First-principles data

At the LDA level, the (100) surface of KLiS in P4/nmm (8.5 Å film) shows an ionization energy of 4.1 eV.
According to r²SCAN, a (1 1 0) slab of Mn₄TaHf₃ in P4/mmm, no. 123 (t_film = 6.6 Å) has a density of states within about 0.2 eV of the Fermi level of 0.911 states/eV per atom, a spin polarisation near the Fermi level of -49.16 % and a largest spin moment on one atom of 3.281 μB.
At the PBEsol level, TaScO₄ in P2₁, no. 4 shows an elastic Debye temperature of 550.1 K.
According to PBEsol, a neutral Ca vacancy in double perovskite FeCa₂SbO₆ (supercell size: 40 atoms) (remark: not the ground state) has a net spin moment of the cell of 18 μB and a largest spin moment on one atom of 3.634 μB.
At the TASK level, a Mo substitutional on Si in orthorhombic MgSiN₂ in Pna2₁, no. 33 (1 of 8 replaced) shows a net spin moment of the cell of 1.999 μB and a largest spin moment on one atom of 1.666 μB.
According to r2SCAN+D3(BJ)+SOC, Ta in P6₃/mmc, no. 194 has a volume of 18 Å³/atom. Measurements on Ta (P-421m) find a volume of 18.41 Å³/atom (diffraction).
According to r²SCAN, Ti₃Sb in Pm3̄m, no. 221 has a volume of 18 Å³/atom. Experiment gives Ti3Sb (Pm-3n) a volume of 17.76 Å³/atom (diffraction).
At the HSE06 level, W substituting for Ta (site 2 of 2) in Ti3Ta2NbRu6 in P4mm (1 in 4) (remark: doubtful: it includes the strain energy of another functional's geometry) shows a substitution energy of 1.7 eV.
At the HSE06 level, the (11-20) surface of KN3 in R-3m (6.2 Å film) shows a computed smallest direct gap of 4.628 eV.
At the r²SCAN level, a (1 1 0) slab of CuAg₉ in P4/m, no. 83 (t_film = 9.0 Å) shows a surface energy of 1.1 J/m2.
At the PBEsol level, Mg₃Ge₂ in P4₃2₁2, no. 96 (remark: without LO-TO splitting) shows a highest zone-center phonon frequency of 282 cm-1.
At the PBEsol level, Cd₂EuSb₂ in P3̄m1, no. 164 shows a volume of 28 Å³/atom.
According to rVV10, As₃PTe₆ in Cm, no. 8 has a mean distance from As to its 6 nearest neighbours of 2.984 Å and a mean distance from P to its 6 nearest neighbours of 2.967 Å.
According to r²SCAN, In5P4As in C2/m has a density of states within about 0.4 eV of the Fermi level of 0.463 states/eV per atom.
According to r2SCAN+SOC, a Ti substitutional on Nb in In₂CuNb in P4/mmm, no. 123 (1 of 8 replaced) has a substitution energy of -0.5 eV.
According to r²SCAN, a Ga substitutional on Ta (6-fold site) in epsilon-TaN in P6̄2m, no. 189 (1 of 18 replaced) has a density of states within about 0.4 eV of the Fermi level of 0.131 states/eV per atom.